First-principles data

HfSiO4 in Cmmm was studied in TM, where its atomic volume equals 10 Å³ per atom. Experimentally, HfSiO4 (I41/amd) has a volume of 10.73 Å³/atom (diffraction). Within LDA, dhcp Al in P63/mmc (+0.75% biaxial strain in the (0001) plane) is found to have a DOS within ~0.2 eV of EF of 0.395 states/eV per atom, a mean carrier speed at the Fermi energy of 13.01 10⁵ m/s, a strain energy per atom of 1.032 meV atom⁻¹ and an average in-plane stress (tensile positive) of 1.279 GPa. Ti₂InGe in P4/mmm was studied in r²SCAN, where its heat of formation equals -0.4 eV per atom. Within PBEsol, PuF3 in P63/mmc (+1.6% uniaxial strain along [11-20]) is found to have a lattice parameter a of 4.061 angstrom, a lattice constant c of 7.101 angstrom, a density of 9.743 g/cm^3, an average nearest-neighbor distance ⟨dNN⟩ of 2.337 angstrom, a minimum first-shell distance around F of 2.335 angstrom and a maximum distance from F to its first-shell neighbors of 2.679 angstrom. In experiments on unstrained PuF3 (P63/mmc), a = 4.095, c = 7.255 Å and the density is 9.488 g/cm³.